- osmium ruthenium arsenide OsRuAs4 (P2/m, no. 10): DFT-PBEsol (remark: doubtful) mean electronic relative permittivity 21.40, mean lattice thermal conductivity at 300 K 30.61 W/(m K), mean lattice thermal conductivity at 300 K with a single isotope of each element 31.85 W/(m K), long-wavelength refractive index (mean over directions) 4.626
- LaRh2AsP (I4mm, no. 107): HSE12s+SOC density of states within about 0.2 eV of the Fermi level 0.600 states/eV per atom
- scandium silver sulfide ScAgS2 (P3m1, no. 156): SevenNet-0 (machine-learned potential) bulk modulus 62 GPa
- intermetallic Ta2Ru3Al (P4/mmm, no. 123): DFT-HSE06 density of states within about 0.2 eV of the Fermi level 0.516 states/eV per atom, shear modulus (Hill average) 109.6 GPa, Young's modulus (Hill average) 288.3 GPa, elastic constant C11 367.5 GPa, elastic constant C12 205.2 GPa, elastic constant C13 194.4 GPa
- trigonal BaSi2, -0.75% isotropic strain within the (10-10) plane: DFT-r2SCAN lowest optical phonon at the zone centre (negative if imaginary) 140.6 cm⁻¹
- lutetium ruthenium gallium boride LuRu2Ga2B (P4/mmm, no. 123): MS2 formation energy -0.5 eV per atom
- ordered AgBr0.2I0.8 (I4/mmm, no. 139), -2% isotropic strain within the (110) plane: DFT-r2SCAN volume 27 Å³ per atom
- lanthanum yttrium iron silicide La2YFe3Si6 (C2/m, no. 12), shear strain of +1.12% between the [100] and [010] directions: DFT-r2SCAN mean distance to the nearest neighbour 2.499 Å, shortest distance from Y to its first shell of neighbours 3.033 Å, longest distance from Y to its first shell of neighbours 3.482 Å
- Co3IrGeSi3 (R3, no. 146): PBEsol+DMFT largest lasting moment of a d shell in the paramagnet 0.087 μB, largest instantaneous moment of a d shell 1.333 μB, mass enhancement of the quasiparticles 1.282
- titanium tin oxide TiSn3O8 (C222, no. 21): DFT-PBEsol highest zone-centre vibration of the computed cell 757.7 cm⁻¹, energy of mixing from TiO2 and SnO2 in the I41/amd structure 16.84 meV/atom
- zirconium nitride Zr2N (I4_1/amd, no. 141): PET-OMat-S (machine-learned potential) (remark: without LO-TO splitting) highest zone-center phonon frequency 509 cm⁻¹
- gallium aluminum nitride GaAl2N3 (I-4m2, no. 119), -3% isotropic strain within the (001) plane: DFT (LDA) hole mass (harmonic mean over directions) 0.601 m_e, energy relative to the unstrained cell 18.36 meV/atom, mean in-plane stress, positive in tension -9.422 GPa
- copper zinc vanadium oxide CuZnVO4 (Cmcm, no. 63): r²SCAN+D3(BJ) formation energy -1.8 eV per atom
- rubidium scandium sulfide RbScS2 (R-3m, no. 166): DFT (LDA) volume 23 Å³ per atom [experimental value: volume = 23.98 Å³/atom (293 K, diffraction)]
- ordered SrSe0.5Te0.5 (R-3m, no. 166): DFT-r2SCAN (remark: without LO-TO splitting) highest zone-center phonon frequency 157 cm⁻¹
- Sr4SnAs (Cmcm): DFT-PBEsol bulk modulus 30 GPa
- ordered Ga0.25Al0.75N (C2/m, no. 12), -0.5% isotropic strain within the (001) plane: PET-MAD-S 1.6 (machine-learned potential) energy relative to the unstrained cell 0.666 meV/atom, mean in-plane stress, positive in tension -2.572 GPa
- SrAuAl3 (I4mm): DFT-r2SCAN resistivity at 300 K 13 μΩ cm
- Ba3P2O2Te6 (P-3m1, no. 164): DFT-PBEsol formation energy -1.2 eV per atom
- intermetallic ScAuZnAl (F-43m, no. 216): PBEsol+SOC calculated band gap 0.0 eV
- intermetallic FeCo4Mn (P6/mmm, no. 191), [0001] axis strained by +2.4%, remaining dimensions unchanged: MEAM (force field) energy relative to the unstrained cell 6.149 meV/atom, uniaxial stress, positive in tension 6.978 GPa
- hexagonal ZrO: DFT-HSE06 (remark: without LO-TO splitting) highest zone-center phonon frequency 536 cm⁻¹
- strontium silver telluride SrAg2Te2 (I4/mmm, no. 139): PET-OMAD-S (machine-learned potential) (remark: without LO-TO splitting) highest zone-center phonon frequency 126 cm⁻¹
- MgCd4Te5 (I-4): DFT-r2SCAN formation energy -0.7 eV per atom